formula & space group & system & functional & remark & result & measured \\
\hline
cubic RhMnTe(110) & F-43m, no. 216 & 10.7 Å film & WC & - & work function φ 4.20 eV & - \\
Sr4PbS5 & I4/m & - & DFT (PBEsol) & - & calculated lowest direct bandgap 2.388 eV & - \\
pyrite-type PbO2(001) & - & 5.4 Å film & r2SCAN+rVV10 & - & E_surf 1.29 J m⁻² & - \\
CuMg2Ca2 & - & (11-20) film, about 8 Å thick (on the ordered crystal's own axes), with Sr for the outermost Ca & hybrid DFT (HSE06) & - & calculated band gap E_g 0.00 eV & - \\
monoclinic Zn2IrMg2(100) & C2/c, no. 15 & 9.1 Å film & DFT (PBEsol) & - & work function φ 2.78 eV & - \\
B-Ta2O5 & C2/c & - & HISS & - & calculated largest energy gap near the Fermi level 5.561 eV; calculated HOMO-LUMO gap 5.561 eV & Ta2O5 (Amm2): band gap = 4.0 eV (powder, diffuse reflectance) \\
SrZrSe3 & Pnma & - & PET-OMAD-S (machine-learned potential) & - & formation enthalpy -1.63 eV per atom & - \\
monoclinic Ti2CrTe4(110) & C2/m, no. 12 & 7.2 Å film & DFT (PBEsol) & - & work function φ 4.70 eV & - \\
hexagonal Nb3S4 & P6_3/m, no. 176 & O atom occupying a S lattice site (6-fold site), 1 in 16 & DFT (r2SCAN) & doubtful & ΔE_sub -0.49 eV & - \\
rhombohedral AgPt2IrO6 & R3, no. 146 & - & hybrid DFT (HSE06) & - & calculated band gap E_g 0.87 eV & - \\
monoclinic Sn2TiS2Se4 & C2/m, no. 12 & sheet, 2 layers & HSE06+D3 & - & E_vac − E_VBM 6.19 eV & - \\
tetragonal Ni2Pt4CoFe(100) & I4/mmm, no. 139 & 5.7 Å film & HSE12s & doubtful: the cells may be in different spin or electronic states, so their differences needn't come from the stated change & total magnetic moment per atom 1.29 Bohr magnetons per atom & - \\